Computed values

| formula | symmetry | system | method | remark | result | experimental value |
|---|---|---|---|---|---|---|
| Hf2ZrSnS8 | P2/m | +3.6% biaxial strain in the (001) plane | PBE+D3(BJ) | - | d_max from Hf to its first coordination shell 2.582 Å; out-of-plane strain ε⊥ for the (001) orientation -2.192 % | - |
| trigonal Si3CGe2 | P3m1, No. 156 | under biaxial strain of -3% in the (0001) plane | DFT (PBEsol) | - | out-of-plane strain ε⊥ for the (0001) orientation 1.572 % | - |
| hexagonal Ni2Cu3Al3 | P-6m2, No. 187 | - | DFT (PBE) | - | DOS within ~0.2 eV of EF 0.487 states/eV per atom | - |
| face-centered cubic copper | - | - | DFT (PBE) | - | bulk modulus 141 GPa | bulk modulus 140 GPa (293 K, soft) |
| rhombohedral Sn4S5Se3 | R3m, No. 160 | uniaxial strain ε = -0.75% along [1-100] | DFT (r2SCAN) | - | a-axis lattice constant 7.455 Å; unit-cell parameter c 18.55 Å; mass density 4.843 g/cm³; average nearest-neighbour interatomic distance 2.610 Å; min. Sn–1NN distance 2.572 Å; d_max from Sn to its first coordination shell 2.711 Å | - |
| orthorhombic Nb4CN3 | Pmm2, No. 25 | - | DFT (PBE) | - | d_max from C to its first coordination shell 2.225 Å | - |
| trigonal TiMoS3Se | P3m1, No. 156 | lattice parameters set to WMoS3Se values | PBE+D3(BJ) | - | DOS within ~0.2 eV of EF 0.248 states/eV per atom | - |
| beta-Ti3Au | Pm-3n | +1% biaxial strain in the (001) plane | EAM (force field) | - | strain energy Es 2.389 meV atom⁻¹; avg. in-plane stress (+ = tension) 2.041 GPa | - |
| tetragonal Hf3NbO8 | I-42m, No. 121 | - | DFT (PBE) | - | mass density 9.246 g/cm³; average nearest-neighbour interatomic distance 2.040 Å; a-axis lattice constant 5.094 Å; unit-cell parameter c 10.47 Å; average of the 4 shortest interatomic distances from the Nb site 1.986 Å | - |
| Bi2InGaO6 | P-6m2 | at 3 GPa | DFT (PBEsol) | - | a-axis lattice constant 3.650 Å; unit-cell parameter c 12.20 Å; mass density 8.241 g/cm³; average nearest-neighbour interatomic distance 2.079 Å; min. In–1NN distance 2.106 Å; d_max from In to its first coordination shell 2.107 Å | - |
| monoclinic PbGeI4 | C2/m, No. 12 | - | GLLB-SC | - | computed energy band gap 2.19 eV | - |
| GaAlP2 | R3m | - | DFT (PBE) | - | Hill shear modulus 49.19 GPa; isotropic Young's modulus in the Voigt–Reuss–Hill (VRH) scheme 122.5 GPa; second-order elastic constant C11 154.5 GPa; second-order elastic constant C12 47.57 GPa; second-order elastic constant C13 38.00 GPa | - |
| MgZnPI | P3m1 | - | DFT (PBEsol) | without LO-TO splitting | highest Γ-point phonon frequency 392 1/cm | - |
| monoclinic GaAlSb2 | C2/m, No. 12 | - | SCAN | - | computed energy band gap 0.00 eV | - |
| trigonal NiZnSn2 | P-3m1, No. 164 | under biaxial strain of -3% in the (0001) plane | DFT (PBE) | - | min. optical phonon freq. at Γ (imag. as negative) 124.9 1/cm | - |
| rhombohedral HgZnSSe | R3m, No. 160 | - | DFT (PBE) | doubtful | Hill shear modulus 18.76 GPa; isotropic Young's modulus in the Voigt–Reuss–Hill (VRH) scheme 50.21 GPa; second-order elastic constant C11 75.23 GPa; second-order elastic constant C12 35.83 GPa; second-order elastic constant C13 36.60 GPa; second-order elastic constant C33 102.4 GPa | - |
| rhombohedral RuCo2NiSi8 | R3m, No. 160 | - | DFT (PBEsol) | doubtful: it includes the strain energy of another functional's geometry | ΔHf -0.48 eV/atom | - |
| orthorhombic Ba2TiSnO6 | Pmm2, No. 25 | (100) biaxial strain, ε∥ = +2.4%, ε⊥ = 0 | DFT (PBE) | - | electron effective mass 0.34 m0 | - |
| tetragonal barium indium tantalate | P4/mmm, No. 123 | - | DFT (PBEsol) | - | ΔHf -2.71 eV/atom | - |
| monoclinic TaNbSb2O10 | Pm, No. 6 | - | DFT (PBEsol) | - | min. Nb–1NN distance 1.851 Å; d_max from Nb to its first coordination shell 2.236 Å | - |
| Bi2ZrWO8 | C2 | +1.2% biaxial strain in the (010) plane | DFT (PBEsol) | - | mean atomic volume 13.4 Å³/atom | - |
| tetragonal Sc5N4P | I4/m, No. 87 | (001) biaxial strain, ε∥ = +2.25%, ε⊥ = 0 | DFT (PBE) | - | DOS within ~0.2 eV of EF 0.059 states/eV per atom; avg. in-plane stress (+ = tension) 8.209 GPa | - |
| orthorhombic titanium monosilicide | Cmmm, No. 65 | uniaxial strain ε = -2% along [001] | DFT (PBEsol) | - | mean atomic volume 14.0 Å³/atom | - |
| Mn2Ni4ZnSi | R-3m | - | SevenNet-l3i5 (machine-learned potential) | - | ΔHf -0.31 eV/atom | - |
| hexagonal MgCo6Ga6 | P6/mmm, No. 191 | - | SCAN | - | DOS within ~0.4 eV of EF 0.553 states/eV per atom; spin polarisation of the electronic states near the Fermi level -40.19 %; highest spin magnetic moment among all atomic sites 1.512 μB | - |
| monoclinic MgZn7O8 | Pm, No. 6 | uniaxial strain ε = +0.8% along [010] | rigid-ion Morse (force field) | - | strain energy Es 0.231 meV atom⁻¹; uniaxial stress σ (positive in tension) 0.790 GPa | - |
| MgSn2O3 | - | sheet, +1% uniaxial strain along a shortest lattice vector | DFT (PBE) | doubtful | hole effective mass (harmonic mean over directions) 6.822 m0 | - |
| Hg3S2Se | P3m1 | - | MACE-MPA-0+D3(BJ) (machine-learned potential) | - | bulk modulus 51 GPa | - |
| βII-lithium orthovanadate | - | P = 12 GPa | DFT (PBE) | doubtful | electron effective mass 3.37 m0 | - |
| CdCl2-type nickel diiodide | - | - | DFT (LDA) | not the ground state | highest spin magnetic moment among all atomic sites 1.135 μB | ordered moment 1.6 μB (for Ni, 4.2 K, neutron diffraction) |
| hexagonal TaNbC2 | P-6m2, No. 187 | - | DFT (PBE) | - | mean atomic volume 13.2 Å³/atom | - |
| rhombohedral Sc2InGa2N5 | R-3m, No. 166 | - | DFT (LDA) | - | ΔHf -1.05 eV/atom | - |